formula & symmetry & case & functional & result & observed \\
\hline
Hf$_{3}$NiSi$_{4}$ & Pm & +2.25% biaxial strain in the (010) plane, other dimensions held & GGA-PBEsol & calculated band gap 0.00 eV & - \\
InAlCO & P6$_{3}$mc & - & GGA-PBEsol & lowest zone-center optical phonon frequency (negative if imaginary) 75.81 cm-1 & - \\
MoReS$_{2}$Se$_{2}$ & P$\bar{6}$m2 & - & rSCAN & electronic density of states near the Fermi level (within about 0.2 eV) 0.398 states/eV per atom & - \\
rock-salt lithium chloride & Fm$\bar{3}$m & at 3 GPa & r²SCAN & unit cell dimension a 4.973 Å; calculated density 2.289 g/cm3; mean nearest-neighbour (NN) spacing 2.487 Å; shortest center-to-vertex distance in the Li coordination polyhedron 2.487 Å; largest Li–ligand distance in the first coordination shell 2.487 Å; volume strain ε$_{V}$ -6.784 % & LiCl (Fm-3m) at ambient pressure: a = 5.143 Å (X-ray diffraction), density 2.07 g/cm³ (theoretical density) \\